Computed values

| compound | space group | system | functional | cell volume per atom [Å³ per atom] | experimental value |
|---|---|---|---|---|---|
| copper gallium oxide | Cmmm, no. 65 | initial structure: Cmmm, form 1 | DFT-PBE | 13.0 | CuGaO2 (R-3m): volume = 11.32 Å³/atom (diffraction) |